## NbNO(1 1 0) surface (I4₁md, no. 109), 7.0 Å thick film
DFT (PBE) results
electron affinity χ: 4.5 eV

## SnSi₂Ge₃ (Cm, no. 8)
DFT (PBEsol) results
ΔHf: 0.1 eV atom⁻¹

## In₄AlSb₂As₃ (C2, no. 5)
PBE0 results
remark: doubtful: it includes the strain energy of another functional's geometry
mixing enthalpy with respect to I-4 In₄AlSb₅ and I-4 In₄AlAs₅: 14.82 meV per atom

## MoN (I4/mmm), (110) surface, 8.0 Å film
DFT (PBE) results
DOS near EF (about ±0.2 eV): 0.507 states/eV per atom

## Sb2S3 (Pnma), sheet, 3 layers
r2SCAN+rVV10 results
IP: 5.6 eV

## PdNiGaAs (Pmn21), (100) surface, 3.5 Å film
DFT (r2SCAN) results
electron work function: 4.6 eV

## TiGaCl₆, point defect Cl_Ga⁰ in a sheet, 32-atom host supercell
DFT (PBE) results
electron work function: 5.8 eV

## ZrTiSi₂(0 1 0) surface (Pmc2₁, no. 26), 15.4 Å thick film
PET-MAD-S 1.6 (machine-learned potential) results
surface energy: 2.4 J/m²

## Ge2SSe, neutral Se-on-Ge antisite (next to 1 S and 2 Se) in a sheet, 32-atom cell
DFT (PBEsol) results
electron work function: 4.2 eV

## Fe₃Al₂Si₃(0 1 0) surface (P-1, no. 2), 11.8 Å thick film
DFT (r2SCAN) results
electron work function: 4.8 eV

## Bi₃SbSeTe₅ (Cm, no. 8)
DFT (PBEsol) results
minimum distance between any two atoms: 2.839 angstrom

## delafossite AuAlO₂ (R-3m, no. 166)
DFT (PBE) results
cell parameter a: 2.932 angstrom
cell length c: 18.49 angstrom

## TaW2N3 (P-6m2)
DFT (PBEsol) results
cell parameter a: 2.877 angstrom
cell length c: 17.21 angstrom

## boron monophosphide, free-standing 2D crystal
DFT (PBE) results
IP: 5.1 eV

## Al₄P₃Sb(11-20) surface (R3m, no. 160), 9.9 Å thick film
DFT (PBEsol) results
electron affinity χ: 4.7 eV

## yttrium orthoniobate(1 0 0) surface (P2₁, no. 4), 10.2 Å thick film
HSE06@PBE results
calculated smallest direct gap: 4.660 eV
experimental value: bulk YNbO4 (monoclinic fergusonite, C2/c): band gap = 4.55 eV (powder, UV-vis diffuse reflectance)

## SiC₇ (P-42m, no. 111), point defect Va_Si⁰, biaxial ε∥ = +0.8% on (001), 32 atoms/cell
DFT (PBE) results
net spin magnetic moment per cell: 2 Bohr magnetons
largest on-site spin moment: 0.173 Bohr magnetons

## ScGaO₃ (R-3, no. 148)
DFT-LDA results
remark: doubtful: it includes the strain energy of another functional's geometry
ΔHf: -2.9 eV atom⁻¹

## HfMoN₂(11-20) surface (P-6m2, no. 187), 9.0 Å thick film
DFT (PBEsol) results
average distance from each atom to its closest neighbor: 2.040 angstrom
slab thickness between the outermost nuclei: 7.671 angstrom
minimum distance between any two atoms: 1.996 angstrom

## hafnium zirconate (Pmmn, no. 59), point defect Va_Hf⁰, 48-atom host supercell
DFT (PBEsol) results
mean radial shift ⟨Δr⟩ of the defect's first neighbours (negative if inward): 0.214 angstrom
maximum host-atom displacement: 0.254 angstrom

## WVO₄ (Pmn2₁, no. 31)
SCAN results
DOS near EF (about ±0.4 eV): 0.310 states/eV per atom
spin polarization around the Fermi energy: 47.75 %
largest on-site spin moment: 1.659 Bohr magnetons

## La₂OS₂ (P2₁/c, no. 14)
DFT (PBEsol) results
remark: doubtful
harmonic mean of the directional hole effective masses: 0.866 mₑ

## Cs₂Pt₃S₂Se₂(1 1 0) surface (Fmm2, no. 42), 8.4 Å thick film
DFT (PBE) results
remark: doubtful: it includes the strain energy of another functional's geometry
surface energy: 0.7 J/m²

## In₂SeS (P-3m1, no. 164), -1.5% biaxial strain in the (0001) plane
PBE+D3(BJ) results
cell parameter a: 3.897 angstrom
cell length c: 16.62 angstrom